First-principles data

With r2SCAN, we obtain for CaIrO$_3$ (calcium iridium oxide) [Cmcm] (remark: the magnetic order is undecided) a net magnetization of 0.00 Bohr magnetons per atom. As measured, it has a saturation moment per atom of 0.008 μB (polycrystal, 5 K, SQUID magnetometry).
Calculations on Ni$_6$La$_6$P$_{16}$S [R3m] with r2SCAN yield a net magnetization of 0.00 Bohr magnetons per atom.
With r2SCAN, we obtain for HfTi3Ir4GeSb3 [P-4m2] a net magnetization of 0.00 Bohr magnetons per atom.
Calculations on La4O4S3 [Amm2] with r2SCAN yield a net magnetization of 0.00 Bohr magnetons per atom.
With r2SCAN, we obtain for CaBeBCN [Fmmm] a net magnetization of 0.00 Bohr magnetons per atom.
Calculations on LiCa3Mg5P5S [P3m1] with HSE06 yield a net magnetization of 0.00 Bohr magnetons per atom.
With r2SCAN, we obtain for Ba$_3$Ir$_2$O$_9$ (barium iridium oxide) [R3m] (remark: the magnetic order is undecided) a net magnetization of 0.00 Bohr magnetons per atom.
Calculations on Y$_4$ON$_3$ [Pm-3m] with r2SCAN yield a net magnetization of 0.00 Bohr magnetons per atom.
Calculations on NiMn$_4$N$_5$ (nickel manganese nitride) [R-3m] with r2SCAN yield a net magnetization of 0.00 Bohr magnetons per atom.
With r2SCAN+U, we obtain for Ba$_3$Mn$_7$O$_{10}$ (barium manganese oxide) [Pmmm] a net magnetization of 0.00 Bohr magnetons per atom.
Calculations on intermetallic LiAg$_4$ [I4/mmm] with r2SCAN yield a net magnetization of 0.00 Bohr magnetons per atom.
With r2SCAN, we obtain for Sc$_6$In$_4$S$_{13}$ (scandium indium sulfide) [C2/m] a net magnetization of 0.00 Bohr magnetons per atom.
With r2SCAN, we obtain for Al$_2$Ga$_2$GeO$_8$ [C2/m] a net magnetization of 0.00 Bohr magnetons per atom.
With r2SCAN, we obtain for intermetallic Zr$_2$MoCo$_2$ [Immm] a net magnetization of 0.00 Bohr magnetons per atom.
Calculations on Zn2AsN3 [Imm2] with r2SCAN yield a net magnetization of 0.00 Bohr magnetons per atom.
With r2SCAN, we obtain for AuLiGe$_2$Cl$_6$ [Pa-3] a net magnetization of 0.00 Bohr magnetons per atom.